Simulation summary

Ti$_{4}$Ru$_{2}$Fe$_{4}$Ir$_{2}$Zn$_{3}$Ga (#42) (pressurized to 2 GPa) was studied in r²SCAN (remark: doubtful), where its magnetic moment equals 0.38 Bohr magnetons per atom.
Within GGA-PBEsol, RuCuCo (Pmm2) is found to have a magnetic moment of 0.49 Bohr magnetons per atom.
PdCoPt$_{2}$ (#123) was studied in v2-sregTM, where its magnetic moment equals 0.72 Bohr magnetons per atom.
Within GGA-PBEsol, CrNi2 (Fmmm) is found to have a magnetic moment of 0.00 Bohr magnetons per atom.
TiMo$_{3}$S$_{2}$Se$_{4}$Te$_{2}$ (#156) was studied in rev-vdW-DF2, where its magnetic moment equals 0.03 Bohr magnetons per atom.
Within HSE, FeMnCo2Ni8 (P-31m) is found to have a magnetic moment of 1.45 Bohr magnetons per atom.
Within HSE, CuCr$_{4}$AlSe$_{8}$ (#216) (under uniaxial strain of +1% in the [110] direction) is found to have a magnetic moment of 0.86 Bohr magnetons per atom.
Within AM05, TlCoCl$_{3}$ (#194) (↑↓↑↓ spin order) is found to have a magnetic moment of 0.00 Bohr magnetons per atom.
Ba$_{3}$CoNb$_{2}$O$_{9}$ (#164) was studied in v2-sregTM, where its magnetic moment equals 0.20 Bohr magnetons per atom. In the lab, it shows a saturation moment per atom of 0.1 μB (powder, in a saturating field, 0.5 K, SQUID magnetometry).
hexagonal Ag2UF6 (P-62m, no. 189) was studied in HSE, where its magnetic moment equals 0.22 Bohr magnetons per atom.
YCo2P2 (P4/nmm) was studied in PBEsol+SOC, where its magnetic moment equals 0.11 Bohr magnetons per atom.
Mn4CoPd15 (P4/mmm) was studied in GGA-PBEsol, where its magnetic moment equals 1.08 Bohr magnetons per atom.
CrFe$_{2}$Ni$_{9}$ (#123) was studied in optB88-vdW, where its magnetic moment equals 1.01 Bohr magnetons per atom.
H$_{4}$CuO$_{2}$Cl$_{2}$ (#53) (pressurized to 7.5 GPa) was studied in r²SCAN+SOC, where its magnetic moment equals 0.11 Bohr magnetons per atom.
MnSnGe (#107) (parallel spin alignment) was studied in rMS-RPBEl, where its magnetic moment equals 0.86 Bohr magnetons per atom.
Within r²SCAN, TiRhCoTl (#119) (at the lattice parameters of TiRhCoCd) is found to have a magnetic moment of 0.27 Bohr magnetons per atom.